O1 Si1 Zr3 (Cmcm); r²SCAN; formation energy: -1.6 eV atom⁻¹
Ba3Al2P4 (C2/c); HSE06; calculated min. direct gap: 1.76 eV; calculated band gap including spin-orbit coupling: 1.76 eV
Ca₃Pd₄Ge₄ (calcium palladium germanide) (Immm); a learned potential, harmonic, on a structure that the potential relaxed and DFT didn't; wavenumber of the lowest-lying q = 0 optical phonon computed with an ML potential (negative for an unstable mode): 75 cm⁻¹; ML-potential frequency of the top Gamma-point phonon excluding the LO shift: 261 cm⁻¹; MLIP-predicted frequency of the softest cell-doubling mode (negative for an unstable mode): 32 cm⁻¹; frequency of the most unstable phonon mode with a machine-learned interatomic potential (negative, or 0 if all modes are stable): 0 cm⁻¹; maximum phonon frequency (machine-learning potential): 268 cm⁻¹; average phonon frequency from a machine-learning interatomic potential: 150 cm⁻¹
NbRu6Al5 (Immm); r²SCAN; mean atomic volume: 14 Å3/atom
F48 Na8 Ni8 Pb1 Tl7 (P312); HSE06; formation energy: -2.3 eV atom⁻¹
Ge1 In4 Te4 (I4̄), neutral tellurium monovacancy, Te-rich limit; r2SCAN+rVV10; energy of formation: 2.3 eV
Pd5Sn2 (Ibam), (110) surface; the study of adsorption in HSE06+D4 (starting from r2SCAN's structures); adsorption energy ΔE_H calculated with HSE06+D4: -0.71 eV; ΔE_ads(CO) at the HSE06-D4 level: -1.57 eV; HSE06+D4 adsorption energy difference ΔE_H* − ΔE_CO*: 0.86 eV
In2 Li2 S6 Si1 (Cc); the study of doping limits (r2SCAN, against HSE06's band edges); n-type pinning energy below the CBM: 0.33 eV
MgCd2S3 (Cmc21); HSE06; calculated min. direct gap: 2.98 eV; calculated band gap including spin-orbit coupling: 2.96 eV
Ag2GeTe2S (Cmc21), interstitial N; the study of a defect (r2SCAN+rVV10, against HSE06's band edges); ΔE_f of the defect at midgap under optimal growth conditions for its formation: 2.55 eV; interstitial formation energy at mid-gap (elemental reference): 1.52 eV
ScInO (scandium indium oxide) (R3̄m); r²SCAN; surface energy of the most stable facet and termination: 0.66 J/m²; work function ϕ of the energetically favoured termination of the easiest-to-form crystal face: 3.43 eV
Y₃BiS₆ (yttrium bismuth sulfide) (P2₁/m); the study of doping limits (r2SCAN, against HSE06's band edges); Fermi-level limit for hole doping, measured upward from the top of the valence band: 0.30 eV; n-type pinning energy below the CBM: 0.38 eV
Al1 Sb1 Te1 Zn1 (R3m); HSE06 with spin-orbit coupling; calculated band gap: 1.8 eV
Ca₅Ni₃ intermetallic (I4/mcm); r²SCAN; formation energy: 0.0 eV atom⁻¹
La3Ni2Si2N3 (I4/mmm); r²SCAN; net spin moment: 0.0 μB/atom
Nb₂PdIn intermetallic (Pmma); r²SCAN; net spin moment: 0.0 μB/atom
Heusler Fe₂CrAl; r²SCAN; square root of the Fermi-surface average of v_F²: 3.17 10⁵ m/s; a-axis plasma energy ħω_p: 3.45 eV; b-axis plasma frequency: 3.45 eV; c-axis plasma frequency: 3.45 eV
chalcopyrite MgSnAs2 (I-42d), (110) surface, against: GaAs; r2SCAN+rVV10 (remark: about 0.3 eV less on a face of like energy); semilocal ionization energy: 5.34 eV; EA (semi-local DFT): 4.33 eV
Y2Cu3Al5 (Ibam); r²SCAN; elastic shear modulus: 54 GPa; Young's modulus E: 136 GPa
LaGe (Cmcm); r²SCAN; formation energy: -0.9 eV atom⁻¹
Sb2O3 (Fd-3m), no spin; r²SCAN; mean atomic volume: 18 Å3/atom; vs experiment: Sb2O3 (Fd-3m): volume = 17.34 Å³/atom (diffraction)
hexagonal perovskite Ba₅Nb₄O₁₅; HSE06; calculated band gap: 4.1 eV; vs experiment: band gap = 3.85 eV (layered perovskite)
Ti2AlSb3 (P-4m2), (111) surface; r²SCAN; work function φ: 4.4 eV
SrCeIr₄Ge₄ (strontium cerium iridium germanide) (P4/mmm); r²SCAN (remark: the magnetic order is undecided); net spin moment: 0.0 μB/atom